Simulation summary

When Li2SiTeO6 (R3) is calculated with SevenNet-0 (machine-learned potential) (remark: without LO-TO splitting), the highest phonon wavenumber at q = 0 (without LO–TO splitting) is 678 1/cm.
When Cd1 Hg1 S3 Se1 Zn2 (Amm2) is calculated with r2SCAN meta-GGA (remark: without LO-TO splitting), the highest phonon wavenumber at q = 0 (without LO–TO splitting) is 300 1/cm.
When ZnHfN2 (I-42d) is calculated with PET-OMat-S (machine-learned potential) (remark: without LO-TO splitting), the highest phonon wavenumber at q = 0 (without LO–TO splitting) is 733 1/cm.
We ran r2SCAN meta-GGA on Ba1 Pb1 Pd1 Si2 (I4mm) (remark: without LO-TO splitting) and found that its highest phonon wavenumber at q = 0 (without LO–TO splitting) is 259 1/cm.
When Al5 Ru1 Ti1 (P4/mmm) is calculated with GGA-PBEsol (remark: without LO-TO splitting), the highest phonon wavenumber at q = 0 (without LO–TO splitting) is 381 1/cm.
When Br2 K1 (C2/m) is calculated with HSE06 hybrid DFT (remark: without LO-TO splitting), the highest phonon wavenumber at q = 0 (without LO–TO splitting) is 201 1/cm.
We ran PET-OMAD-S (machine-learned potential) on Ga1 In3 (Pm-3m) (remark: without LO-TO splitting) and found that its highest phonon wavenumber at q = 0 (without LO–TO splitting) is 116 1/cm.
When Br1 Cl3 Hf1 (Pmn21) is calculated with optB88-vdW (remark: without LO-TO splitting), the highest phonon wavenumber at q = 0 (without LO–TO splitting) is 387 1/cm.
We ran GGA-PBEsol on In1 N5 Sc4 (Immm) (remark: without LO-TO splitting) and found that its highest phonon wavenumber at q = 0 (without LO–TO splitting) is 622 1/cm.
We ran PET-MAD-S 1.6+D3(BJ) (machine-learned potential) on Al1 B1 Ga3 P5 (R3m) (-1.5% uniaxial strain along [11-20]) (remark: without LO-TO splitting) and found that its highest phonon wavenumber at q = 0 (without LO–TO splitting) is 710 1/cm.
When Al1 As4 Ga2 In1 (Pmm2) (-0.8% biaxial strain in the (001) plane) is calculated with r2SCAN meta-GGA (remark: without LO-TO splitting), the highest phonon wavenumber at q = 0 (without LO–TO splitting) is 378 1/cm.
When Ru1 Y1 (Pm-3m) is calculated with rev-vdW-DF2 (remark: without LO-TO splitting), the highest phonon wavenumber at q = 0 (without LO–TO splitting) is 164 1/cm.
When CdZn2Se3 (P3m1) (at 4.5 GPa) is calculated with r2SCAN meta-GGA (remark: without LO-TO splitting), the highest phonon wavenumber at q = 0 (without LO–TO splitting) is 249 1/cm.
When In2 Ti1 Zn1 (P4/mmm) (on the lattice of ScZnIn2) is calculated with GGA-PBEsol (remark: doubtful: differences from other cells or methods may come from unequal k-meshes, smearings or other settings; without LO-TO splitting), the highest phonon wavenumber at q = 0 (without LO–TO splitting) is 198 1/cm.
We ran r²SCAN+D3(BJ)-ATM on Bi1 Na7 O6 (R3) (remark: without LO-TO splitting) and found that its highest phonon wavenumber at q = 0 (without LO–TO splitting) is 551 1/cm.
We ran GGA-PBEsol on Cs1 Sb1 Se2 (R3m) (remark: without LO-TO splitting) and found that its highest phonon wavenumber at q = 0 (without LO–TO splitting) is 175 1/cm.
When ZrSiO4 (I41/amd) (+4.5% biaxial strain in the (110) plane) is calculated with r2SCAN meta-GGA (remark: without LO-TO splitting), the highest phonon wavenumber at q = 0 (without LO–TO splitting) is 943 1/cm. In experiments on unstrained ZrSiO4 (zircon, tetragonal, I41/amd), the highest zone-centre phonon is 1008 cm⁻¹ (Raman spectroscopy).
We ran PET-OMAD-S (machine-learned potential) on Ge1 In1 Te2 (R-3m) (-1.5% biaxial strain in the (0001) plane) (remark: without LO-TO splitting) and found that its highest phonon wavenumber at q = 0 (without LO–TO splitting) is 154 1/cm.
When Bi1 Cu1 Ge1 (P3m1) is calculated with PET-OMat-S (machine-learned potential) (remark: without LO-TO splitting), the highest phonon wavenumber at q = 0 (without LO–TO splitting) is 202 1/cm.
When Al1 Ga5 N2 P4 (P3m1) (-1.6% biaxial strain in the (11-20) plane) is calculated with GGA-PBEsol (remark: without LO-TO splitting), the highest phonon wavenumber at q = 0 (without LO–TO splitting) is 636 1/cm.
We ran PET-OMat-S (machine-learned potential) on Cd1 Mn2 O4 Zn1 (I-42m) (remark: not the ground state; without LO-TO splitting) and found that its highest phonon wavenumber at q = 0 (without LO–TO splitting) is 480 1/cm.
When Br3 Cl3 Cs1 Ge1 Sc1 (P1) is calculated with r2SCAN meta-GGA (remark: without LO-TO splitting), the highest phonon wavenumber at q = 0 (without LO–TO splitting) is 301 1/cm.
We ran PET-OMAD-S (machine-learned potential) on Pt1 Rh1 (P4/nmm) (remark: without LO-TO splitting) and found that its highest phonon wavenumber at q = 0 (without LO–TO splitting) is 240 1/cm.
We ran GGA-PBEsol on Cd3 S1 Te3 Zn1 (Pmm2) (+1% uniaxial strain along [001]) (remark: without LO-TO splitting) and found that its highest phonon wavenumber at q = 0 (without LO–TO splitting) is 254 1/cm.